- CaCr2O5 (P21/m): CHGNet 0.3.0 (machine-learned potential) (remark: not the ground state; doubtful: it relaxed to a cell whose proportions differ from the given one's by over 8%) volume 13.4 Å³/atom
- monoclinic NbOCl₂ (No. 12): rev-vdW-DF2 volume 20.1 Å³/atom
- tetragonal La₂AsPO₈ (No. 82), +2% axial strain in the [100] direction: vdW-DF-cx calculated energy band gap 4.22 eV
- L12 Pt₃Ga (No. 221): HSE electronic DOS in a window of about ±0.2 eV centered on the Fermi energy 0.508 states/eV per atom, Fermi velocity averaged over the Fermi surface 4.841 10⁵ m/s
- rhombohedral Bi₈Te₃ (No. 166), ε_biax = -1.5% in the (0001) plane, all other strains zero: mBEEF E(ε) − E(0) 5.015 meV per atom, average in-plane normal stress (+ tensile, − compressive) -1.553 GPa
- tetragonal NiAg₈ (No. 139): PET-OMat-S (machine-learned potential) elastic stiffness c44 38.91 GPa, Poisson's ratio (Hill) 0.383, isotropic aggregate V_P 3.587 km/s, S-wave velocity of the polycrystalline material 1.560 km/s, Debye temperature from elastic constants 204.1 K
- LaNi2S4 (I41/a), no spin: HSE (remark: doubtful: it relaxed to a cell whose proportions differ from the given one's by over 8%) volume 19.7 Å³/atom
- LaCoNb2O7Br (P4/mmm), +1.5% biaxial strain in the (001) plane, other dimensions held: AM05 net spin moment 0.25 Bohr magnetons per atom
- monoclinic C₁₆H₁₂Se₂ (No. 4): HSE06+D3 volume 11.1 Å³/atom
- KInTe (Cmcm): MVS electron effective mass 0.20 m0
- monoclinic NiPtBi₃ (No. 11): HSE volume 23.1 Å³/atom
- B1 PuSb, (001)-plane biaxial strain: +1.5%: GGA-PBEsol volume 29.7 Å³/atom [observed: unstrained PuSb (Fm-3m): volume = 30.39 Å³/atom (diffraction)]
- trigonal Sc₃Sb₂Te (No. 164): TPSS electronic DOS in a window of about ±0.2 eV centered on the Fermi energy 0.376 states/eV per atom
- monoclinic C₁₂H₃₂N₂Se₉ (No. 5): r2SCAN+D3(BJ) formation enthalpy -0.09 eV per atom
- triclinic NaAgTa₂N₄ (No. 1): PET-OMAD-S (machine-learned potential) formation enthalpy -0.71 eV per atom
- tetragonal PdFeCl₄ (No. 82), ↑↑ spin arrangement: PBEsol+U net spin moment 0.67 Bohr magnetons per atom
- tetragonal Cs₂AgCuBr₆ (No. 139): PET-MAD-S 1.6+D3(BJ) (machine-learned potential) softest optical mode frequency at q = 0 (negative if unstable) 38.86 cm^-1
- trigonal Mg₃Pd₄Ga₂ (No. 164), (0001)-plane biaxial strain: +2.4%: HSE12 electronic DOS in a window of about ±0.2 eV centered on the Fermi energy 0.276 states/eV per atom, average in-plane normal stress (+ tensile, − compressive) 4.636 GPa
- triclinic ZnCdP₈ (No. 2): PET-MAD-S 1.6 (machine-learned potential) softest optical mode frequency at q = 0 (negative if unstable) -41.09 cm^-1
- hexagonal ZrFeGa (No. 189): GGA-PBEsol volume 15.0 Å³/atom
- orthorhombic CsNa₅As₂ (No. 71): GGA-PBEsol formation enthalpy -0.36 eV per atom
- tetragonal BaAu₃Ge (No. 107): r²SCAN formation enthalpy -0.57 eV per atom
- hexagonal WRuCo (No. 194): DFT-LDA formation enthalpy -0.08 eV per atom
- triclinic Pd₂Si₅GeP₄ (No. 1), -3% axial strain in the [010] direction: rev-vdW-DF2 (remark: doubtful: the gap is so narrow that the bands may be crossed or inverted) calculated energy band gap 0.14 eV
- monoclinic W₂Mo₂S₂Te₅Se (No. 8), ε_biax = +3% in the (001) plane, all other strains zero: HSE06+D3 calculated energy band gap 0.96 eV
- hexagonal BaZnIn (No. 187): GGA-PBEsol volume 29.4 Å³/atom
- WMnFeZn (F-43m), on the lattice of WMnFeAl: PBEsol+DMFT largest local d moment surviving at long times in the paramagnet 0.761 μ_B, largest instantaneous d-shell magnetic moment 2.024 μ_B, quasiparticle mass renormalization 1.621
- orthorhombic Co₂Ir₆Ni (No. 69): r²SCAN net spin moment 0.48 Bohr magnetons per atom
- monoclinic Lu₂C₂N₄O (No. 15), (001)-plane biaxial strain: -1.5%: HSE06+BSE (remark: doubtful) ground-state direct-exciton binding energy 0.606 eV, n(589 nm) with excitonic effects 2.246
- monoclinic Ni₆Cu₂SnPb₁₁ (No. 6): HSE formation enthalpy 0.06 eV per atom
- orthorhombic PdSn₃ (No. 64), (001)-plane biaxial strain: -1%: DFT-LDA calculated energy band gap 0.00 eV
- orthorhombic CeIn₂ (No. 65): GGA-PBEsol shear modulus (VRH average) 39.87 GPa, Young's modulus (Voigt–Reuss–Hill average) 98.38 GPa, largest single-site spin moment (m_max) 0.814 μ_B, Poisson's ratio (Hill) 0.234, isotropic aggregate V_P 3.772 km/s, S-wave velocity of the polycrystalline material 2.223 km/s